r²SCAN gives substitutional Se on the P site ($\mathrm{Se_{P}}$) (site 2 of 5) in ordered In$_{0.2}$Al$_{0.8}$P [Cm, #8] (dopant: Se, 6.67%) a lattice constant a of 13.06 Å, a lattice constant b of 3.941 Å, a lattice constant c of 9.630 Å, a mean distance from the doped site to its 4 nearest neighbours of 2.542 Å and a change in volume per atom of 0.447 %. r²SCAN predicts that Si3C [Cmcm] has a lattice constant a of 7.052 Å, a lattice constant b of 9.915 Å and a lattice constant c of 3.402 Å. r²SCAN gives Pb substituting for In in YSc3In2N6 [P-3m1] (1 in 8) a lattice constant a of 3.290 Å, a lattice constant c of 15.88 Å, a mean distance from the doped site to its 6 nearest neighbours of 2.353 Å and a change in volume per atom of 0.655 %. r²SCAN gives substitutional Bi on the Te site ($\mathrm{Bi_{Te}}$) (next to 1 Cd and 3 Zn) in ordered Mg$_{0.25}$Cd$_{0.25}$Zn$_{0.5}$Te [R3m, #160] (on 1 of 16 sublattice sites) a lattice constant a of 4.448 Å, a lattice constant c of 44.32 Å, a mean distance from the doped site to its 4 nearest neighbours of 2.757 Å and a change in volume per atom of 0.434 %. r²SCAN gives substitutional Co on the Ti site ($\mathrm{Co_{Ti}}$) in TiO$_{2}$-II (dopant: Co, 12.5%) (remark: doubtful: the run may have ended in a false, metastable or unconverged electronic or spin state) a lattice constant a of 4.533 Å, a lattice constant b of 5.519 Å, a lattice constant c of 4.886 Å, a mean distance from the doped site to its 6 nearest neighbours of 1.965 Å and a change in volume per atom of -0.335 %. r²SCAN gives substitutional Ti on the Sc site ($\mathrm{Ti_{Sc}}$) (next to 10 Cu and 8 Ni) in Sc$_{2}$Ni$_{5}$Cu$_{5}$ [Pmmm, #47] (on 1 of 4 sublattice sites) a lattice constant a of 3.935 Å, a lattice constant b of 4.769 Å, a lattice constant c of 8.221 Å, a mean distance from the doped site to its 18 nearest neighbours of 2.960 Å and a change in volume per atom of -1.108 %. PBEsol predicts that substitutional Mg on the Co site ($\mathrm{Mg_{Co}}$) in Co$_{2}$B [I4/mcm, #140] (on 1 of 16 sublattice sites) has a lattice constant a of 4.946 Å, a lattice constant c of 4.198 Å, a mean distance from the doped site to its 15 nearest neighbours of 2.493 Å and a change in volume per atom of 2.104 %. r²SCAN predicts that Ti substituting for In (4-fold site) in Pt3In7 [Im-3m] (1 in 28) has a lattice constant a of 9.485 Å, a mean distance from the doped site to its 4 nearest neighbours of 2.694 Å and a change in volume per atom of -0.597 %. r²SCAN gives Lu substituting for W in WAlO4 [Cmmm] (12.5% Lu) a lattice constant a of 6.373 Å, a lattice constant b of 6.580 Å, a lattice constant c of 2.892 Å, a mean distance from the doped site to its 6 nearest neighbours of 2.140 Å and a change in volume per atom of 2.049 %. r²SCAN gives substitutional Pb on the In site ($\mathrm{Pb_{In}}$) in pyrochlore In$_{2}$Si$_{2}$O$_{7}$ (on 1 of 8 sublattice sites) a lattice constant a of 9.477 Å, a mean distance from the doped site to its 2 nearest neighbours of 2.200 Å and a change in volume per atom of 1.438 %. r²SCAN predicts that SrRuP$_{2}$O$_{8}$ [C2/m, #12] has a lattice constant a of 7.956 Å, a lattice constant b of 5.231 Å and a lattice constant c of 7.415 Å. r²SCAN predicts that RbCdCO$_{3}$F [P$\bar{6}$c2, #188] has a lattice constant a of 5.221 Å and a lattice constant c of 9.116 Å. Measurements on it find a = 5.211, c = 9.065 Å (293 K, diffraction). PBEsol predicts that substitutional In on the Co site ($\mathrm{In_{Co}}$) in CsCl-type CoSi (dopant: In, 12.5%) has a lattice constant a of 2.837 Å, a mean distance from the doped site to its 8 nearest neighbours of 2.615 Å and a change in volume per atom of 9.309 %. PBEsol gives a film, in (110) orientation, of Zr$_{5}$NO$_{2}$ (film thickness ~10 Å, plane indexed on the ordered lattice) a lattice constant a of 6.102 Å, a lattice constant b of 8.269 Å, a mean distance to the nearest neighbour of 2.159 Å and a height between the outermost atoms of 8.810 Å. r²SCAN predicts that BaAu$_{2}$Sn [R$\bar{3}$m, #166] has a lattice constant a of 4.785 Å, a lattice constant c of 16.91 Å, a density of 9.656 g/cm³, a mean distance to the nearest neighbour of 3.008 Å and a shortest distance between two atoms of 2.850 Å. r²SCAN gives substitutional Hf on the Co site ($\mathrm{Hf_{Co}}$) in gamma′-TaCo$_{3}$ (on 1 of 24 sublattice sites) a lattice constant a of 3.639 Å, a mean distance from the doped site to its 12 nearest neighbours of 2.662 Å and a change in volume per atom of 3.208 %.